Computed values

hexagonal VCu3 in P6_3/mmc; r2SCAN (remark: not the ground state); Poisson's ratio (Voigt–Reuss–Hill average) 0.338; longitudinal wave velocity of the polycrystalline aggregate 4.996 km s⁻¹; transverse acoustic velocity vT in polycrystalline form 2.471 km s⁻¹; θD from elastic constants 356.9 K
hexagonal Y3FeAl5 in P-62m; PBEsol (remark: not the ground state); Poisson's ratio (Voigt–Reuss–Hill average) 0.224; longitudinal wave velocity of the polycrystalline aggregate 6.096 km s⁻¹; transverse acoustic velocity vT in polycrystalline form 3.634 km s⁻¹; θD from elastic constants 443.6 K
Ta in Fd-3m; BLYP; Poisson's ratio (Voigt–Reuss–Hill average) 0.371; longitudinal wave velocity of the polycrystalline aggregate 4.089 km s⁻¹; transverse acoustic velocity vT in polycrystalline form 1.850 km s⁻¹; θD from elastic constants 231.3 K [experimental value: Ta (Im-3m): longitudinal speed of sound 4.16 km/s (polycrystal), transverse speed of sound 2.031 km/s (298 K, quasi-isotropic), Debye temperature 228 K (Bloch-Grüneisen fit to resistivity); Ta (bcc, Im-3m): Poisson's ratio 0.342]
cubic V7Ag in Im-3m; BEEF-vdW; Poisson's ratio (Voigt–Reuss–Hill average) 0.358; longitudinal wave velocity of the polycrystalline aggregate 5.964 km s⁻¹; transverse acoustic velocity vT in polycrystalline form 2.806 km s⁻¹; θD from elastic constants 390.5 K
tetragonal HfZrCoSi2 in I-4m2; PBEsol; Poisson's ratio (Voigt–Reuss–Hill average) 0.381; longitudinal wave velocity of the polycrystalline aggregate 5.034 km s⁻¹; transverse acoustic velocity vT in polycrystalline form 2.206 km s⁻¹; θD from elastic constants 293.1 K
ZrRu2Sn in Fm-3m; LDA; Poisson's ratio (Voigt–Reuss–Hill average) 0.282; longitudinal wave velocity of the polycrystalline aggregate 5.959 km s⁻¹; transverse acoustic velocity vT in polycrystalline form 3.281 km s⁻¹; θD from elastic constants 430.4 K
FeSi-type ZrSb; r2SCAN; Poisson's ratio (Voigt–Reuss–Hill average) 0.263; longitudinal wave velocity of the polycrystalline aggregate 4.991 km s⁻¹; transverse acoustic velocity vT in polycrystalline form 2.830 km s⁻¹; θD from elastic constants 330.2 K
LiVPtZn in F-43m, on the lattice of LiNbPtZn; r2SCAN; Poisson's ratio (Voigt–Reuss–Hill average) 0.273; longitudinal wave velocity of the polycrystalline aggregate 4.367 km s⁻¹; transverse acoustic velocity vT in polycrystalline form 2.439 km s⁻¹; θD from elastic constants 331.3 K
cubic Cd3GeTe4 in Pm-3m; HSE06; Poisson's ratio (Voigt–Reuss–Hill average) 0.294; longitudinal wave velocity of the polycrystalline aggregate 3.554 km s⁻¹; transverse acoustic velocity vT in polycrystalline form 1.921 km s⁻¹; θD from elastic constants 211.2 K
cubic Li2CdSn in F-43m; PBEsol; Poisson's ratio (Voigt–Reuss–Hill average) 0.278
cubic MgZr3N in Pm-3m; r2SCAN; Poisson's ratio (Voigt–Reuss–Hill average) 0.274; longitudinal wave velocity of the polycrystalline aggregate 6.371 km s⁻¹; transverse acoustic velocity vT in polycrystalline form 3.554 km s⁻¹; θD from elastic constants 445.8 K
cubic NbPt2 in Fd-3m; r2SCAN; Poisson's ratio (Voigt–Reuss–Hill average) 0.297; longitudinal wave velocity of the polycrystalline aggregate 5.100 km s⁻¹; transverse acoustic velocity vT in polycrystalline form 2.741 km s⁻¹; θD from elastic constants 357.8 K
cubic krypton (Kr) in Fm-3m; vdW-DF3-opt1; Poisson's ratio (Voigt–Reuss–Hill average) 0.264
TaW2 in Fd-3m; r2SCAN; Poisson's ratio (Voigt–Reuss–Hill average) 0.345; longitudinal wave velocity of the polycrystalline aggregate 4.734 km s⁻¹; transverse acoustic velocity vT in polycrystalline form 2.301 km s⁻¹; θD from elastic constants 297.8 K
cubic Zr6AlSnC2 in Fm-3m; PBEsol; Poisson's ratio (Voigt–Reuss–Hill average) 0.329; longitudinal wave velocity of the polycrystalline aggregate 5.809 km s⁻¹; transverse acoustic velocity vT in polycrystalline form 2.932 km s⁻¹; θD from elastic constants 372.0 K
cubic MoSi in P2_13; r2SCAN; Poisson's ratio (Voigt–Reuss–Hill average) 0.269; longitudinal wave velocity of the polycrystalline aggregate 7.352 km s⁻¹; transverse acoustic velocity vT in polycrystalline form 4.136 km s⁻¹; θD from elastic constants 563.6 K
cubic tin ditelluride (SnTe2) in Fd-3m; r2SCAN; Poisson's ratio (Voigt–Reuss–Hill average) 0.303; longitudinal wave velocity of the polycrystalline aggregate 2.521 km s⁻¹; transverse acoustic velocity vT in polycrystalline form 1.341 km s⁻¹; θD from elastic constants 138.1 K
cubic TaIr2 in Fd-3m; r2SCAN; Poisson's ratio (Voigt–Reuss–Hill average) 0.317; longitudinal wave velocity of the polycrystalline aggregate 5.036 km s⁻¹; transverse acoustic velocity vT in polycrystalline form 2.607 km s⁻¹; θD from elastic constants 345.2 K
cubic MgMo5S8 in F-43m; r2SCAN; Poisson's ratio (Voigt–Reuss–Hill average) 0.357; longitudinal wave velocity of the polycrystalline aggregate 6.183 km s⁻¹; transverse acoustic velocity vT in polycrystalline form 2.918 km s⁻¹; θD from elastic constants 369.6 K
cubic PtSTe in F-43m; PBEsol; Poisson's ratio (Voigt–Reuss–Hill average) 0.294; longitudinal wave velocity of the polycrystalline aggregate 3.088 km s⁻¹; transverse acoustic velocity vT in polycrystalline form 1.669 km s⁻¹; θD from elastic constants 190.5 K
YCuO3 in Pm-3m; r2SCAN; Poisson's ratio (Voigt–Reuss–Hill average) 0.298; longitudinal wave velocity of the polycrystalline aggregate 7.259 km s⁻¹; transverse acoustic velocity vT in polycrystalline form 3.893 km s⁻¹; θD from elastic constants 590.3 K
cubic TaFe3 in Fm-3m; r2SCAN; Poisson's ratio (Voigt–Reuss–Hill average) 0.321; longitudinal wave velocity of the polycrystalline aggregate 4.968 km s⁻¹; transverse acoustic velocity vT in polycrystalline form 2.550 km s⁻¹; θD from elastic constants 362.2 K
cubic NbSb in P2_13; HSE03; Poisson's ratio (Voigt–Reuss–Hill average) 0.271; longitudinal wave velocity of the polycrystalline aggregate 5.365 km s⁻¹; transverse acoustic velocity vT in polycrystalline form 3.007 km s⁻¹; θD from elastic constants 368.6 K
cubic Rb2SeI6 in Fm-3m; PBEsol; Poisson's ratio (Voigt–Reuss–Hill average) 0.307; longitudinal wave velocity of the polycrystalline aggregate 2.136 km s⁻¹; transverse acoustic velocity vT in polycrystalline form 1.127 km s⁻¹; θD from elastic constants 110.1 K
cubic NaSrCoH6 in F-43m; PBEsol; Poisson's ratio (Voigt–Reuss–Hill average) 0.241; longitudinal wave velocity of the polycrystalline aggregate 4.958 km s⁻¹; transverse acoustic velocity vT in polycrystalline form 2.897 km s⁻¹; θD from elastic constants 439.4 K
KHF2 in R-3m; PBEsol (remark: doubtful); Poisson's ratio (Voigt–Reuss–Hill average) 0.395; transverse acoustic velocity vT in polycrystalline form 1.666 km s⁻¹; θD from elastic constants 218.7 K
Mg2GeTe4 in I-42m, on the lattice of Mg2SiTe4; WC; Poisson's ratio (Voigt–Reuss–Hill average) 0.374; longitudinal wave velocity of the polycrystalline aggregate 2.696 km s⁻¹; transverse acoustic velocity vT in polycrystalline form 1.209 km s⁻¹; θD from elastic constants 126.5 K
MgNi2 in Fd-3m; r2SCAN; Poisson's ratio (Voigt–Reuss–Hill average) 0.281; longitudinal wave velocity of the polycrystalline aggregate 6.173 km s⁻¹; transverse acoustic velocity vT in polycrystalline form 3.408 km s⁻¹; θD from elastic constants 484.1 K
orthorhombic Fe4PtPdNi2 in Cmmm; PBEsol; Poisson's ratio (Voigt–Reuss–Hill average) 0.306; longitudinal wave velocity of the polycrystalline aggregate 5.594 km s⁻¹; transverse acoustic velocity vT in polycrystalline form 2.958 km s⁻¹; θD from elastic constants 428.9 K
cubic LiTiRhGe in F-43m, using the LiHfRhGe cell parameters; LDA; Poisson's ratio (Voigt–Reuss–Hill average) 0.268; longitudinal wave velocity of the polycrystalline aggregate 5.363 km s⁻¹; transverse acoustic velocity vT in polycrystalline form 3.021 km s⁻¹; θD from elastic constants 412.6 K
hexagonal VNiSi in P-62m; r2SCAN (remark: not the ground state); Poisson's ratio (Voigt–Reuss–Hill average) 0.241; longitudinal wave velocity of the polycrystalline aggregate 7.543 km s⁻¹; transverse acoustic velocity vT in polycrystalline form 4.408 km s⁻¹; θD from elastic constants 632.7 K
cubic Mo4CoRh in F-43m, using the Cr4CoRh cell parameters; PBEsol; Poisson's ratio (Voigt–Reuss–Hill average) 0.374; longitudinal wave velocity of the polycrystalline aggregate 8.244 km s⁻¹; transverse acoustic velocity vT in polycrystalline form 3.693 km s⁻¹; θD from elastic constants 549.0 K